First-principles data

NaCl-type potassium bromide by r²SCAN (remark: without LO-TO splitting) => highest-frequency Γ mode without LO–TO splitting 118 cm-1; vs experimental value: KBr (Fm-3m): highest zone-centre phonon 115 cm⁻¹ (film, far-infrared transmission)
Ga2PAs in P3m1 by GGA-PBEsol => cell length a 3.910 Å, c-axis lattice parameter 6.450 Å, mass density 4.771 g cm⁻³, average distance from each atom to its closest neighbor 2.383 Å